DFT results

With DFT-PBE, we obtain for SrCo₃Ni₆As₅ [P6₃/mmc, #194] a magnetic moment per atom of 0.00 μ_B/atom.
With DFT-r2SCAN, we obtain for a freestanding sheet of WSe₂ (on the lattice of WS2) an ionization potential (IP) of 5.17 eV.
Calculations on ordered WSe₁.₅Te₀.₅ [Imm2, #44] with PET-OMat-S+D3(BJ) (machine-learned potential) yield a modulus of rigidity (Hill average) of 34.21 GPa, a Young's modulus E in the Hill approximation of 84.38 GPa and a ν (Hill average) of 0.233.
Calculations on 51R-SiC [R3m, #160] with PBE+D3 yield a calculated direct gap E_g,dir of 3.090 eV. Measurements on SiC (3C, F-43m) find a smallest direct gap of 6.0 eV (298 K).
With DFT-PBEsol, we obtain for InAlO3 [R32] a mean atomic volume of 10.6 Å3/atom.
With DFT (LDA), we obtain for NiSnNb₂O₈ [C2/m, #12] a magnetic moment per atom of 0.17 μ_B/atom.
Calculations on a freestanding sheet of NbSeI₂ (+1.2% biaxial strain in its plane) with DFT-PBE yield an electron affinity of 4.47 eV.
Calculations on Ga₂NP [P6̄m2, #187] with PBE+D3(BJ) yield a formation energy per atom of 0.36 eV/atom.
Calculations on YInB2N4 [Cm] (at 10 GPa) with DFT-PBE yield a lowest optical phonon frequency at Γ (imaginary shown as negative) of 29.90 cm^-1.
Calculations on Fe2RhCoAl4 [P4/mmm] with RPBE (remark: doubtful) yield an electronic DOS in a window of about ±0.2 eV centered on the Fermi energy of 0.643 states/eV per atom.
With GW (G₀W₀@PBE), we obtain for CrSe₂ [P6₃/mmc, #194] (+2% biaxial strain in the (0001) plane, other dimensions held) a calculated direct gap E_g,dir of 0.957 eV. In the lab, CrSe2 (1H (trigonal prismatic) monolayer, P63/mmc) shows a band gap of 0.75 eV (monolayer, film, nanostructure, scanning tunneling spectroscopy).
Calculations on Li₂AlBZrO₆ [R3m, #160] with DFT-PBEsol yield a mean atomic volume of 12.4 Å3/atom.
Calculations on LiCoAlF₆ [P3̄1c, #163] with PBE+U yield a maximum local spin moment of 2.820 μ_B.
Calculations on TaVC2 [P3m1] with DFT-PBE yield a volumetric mass density of 8.438 g cm⁻³, a mean nearest-neighbour (NN) spacing of 2.017 Å, a lattice constant a of 3.401 Å, a c-axis lattice parameter of 15.08 Å and a mean distance d_avg of the 4 nearest atoms from the V site of 1.988 Å.
With DFT-HSE06, we obtain for Co₂CO [P6̄m2, #187] a maximum local spin moment of 1.384 μ_B.
With PBEsol+D3(BJ), we obtain for Sb₂SeTe₂ [C2/m, #12] (remark: doubtful: it includes the strain energy of another functional's geometry) a formation energy per atom of -0.10 eV/atom.
Calculations on 3R-WS₂ with PBE0@PBE yield a calculated direct gap E_g,dir of 3.090 eV. Experiment gives it a smallest direct gap of 2.06 eV (3R, 77 K, A exciton transition energy, exciton binding not added).
Calculations on WSiC2 [P3m1] (P3m1 order with 12% unlike pairs) with DFT-PBEsol yield a formation energy per atom of 0.19 eV/atom.
Calculations on TiWO₅ [Cc, #9] with DFT (LDA) yield a calculated band-gap energy of 2.06 eV.
With PBE+D3, we obtain for ordered InGa₀.₅Al₀.₅O₃ [Cm, #8] a calculated direct gap E_g,dir of 1.347 eV.
With DFT-r2SCAN, we obtain for Pb₂TiSnO₆ [Pmm2, #25] an effective mass of electrons of 0.65 m₀.
Calculations on CrN [P-6m2] (on the lattice of MoN) with DFT-PBEsol yield a mean nearest-neighbour (NN) spacing of 2.168 Å and a mean distance d_avg of the 6 nearest atoms from the Cr site of 2.168 Å.
Calculations on fluorite-type SrCl2 [Fm-3m] (-1% biaxial strain in the (001) plane) with DFT-PBE yield an effective mass of electrons of 0.39 m₀.
With optB88-vdW, we obtain for MoP2 [C2/m] an electronic DOS in a window of about ±0.2 eV centered on the Fermi energy of 0.242 states/eV per atom.
With HSE06@PBE, we obtain for HfSiO₄ [F4̄3m, #216] (+2% biaxial strain in the (001) plane) a calculated direct gap E_g,dir of 6.290 eV.
With DFT (LDA), we obtain for TiO2-II [Pbcn] a calculated band-gap energy of 2.64 eV. When TiO2 (Pbcn) is measured, the optical gap is 3.18 eV (nanostructure, roughly, taken as an indirect gap, at an unstated temperature, by EELS and diffuse reflectance, on a nanocrystalline powder).
With DFT-PBE, we obtain for TaCrC₂ [R3̄m, #166] an electronic DOS in a window of about ±0.2 eV centered on the Fermi energy of 0.506 states/eV per atom, an average electron speed at the Fermi level of 3.780 10⁵ m/s, a spin polarization near the Fermi level of 30.82 % and a maximum local spin moment of 1.673 μ_B.
Calculations on ordered Ge₀.₃₇₅Si₀.₆₂₅ [Cmm2, #35] with optB88-vdW (remark: without LO-TO splitting) yield an ω_max(Γ) of 474 cm^-1.
With DFT-r2SCAN, we obtain for In₂BN₃ [P6₃mc, #186] an effective mass of electrons of 0.11 m₀.
With DFT-PBEsol, we obtain for CaCdMo₂O₈ [I4̄, #82] (+1% biaxial strain in the (100) plane) a c-axis lattice parameter of 11.29 Å, a volumetric mass density of 5.194 g cm⁻³, a mean nearest-neighbour (NN) spacing of 1.879 Å, a d_min(Cd–first shell) of 2.404 Å, a d_max from Cd to its first coordination shell of 2.430 Å and a strain component in the direction normal to (100) of -0.949 %.
Calculations on LiAgB2Si2 [P-3m1] (at 6 GPa) with BLYP yield a mean atomic volume of 13.5 Å3/atom.
Calculations on Pt with DFT-PBE yield a mean atomic volume of 15.7 Å3/atom. In experiments on Pt (Fm-3m), the volume is 15.08 Å³/atom (diffraction).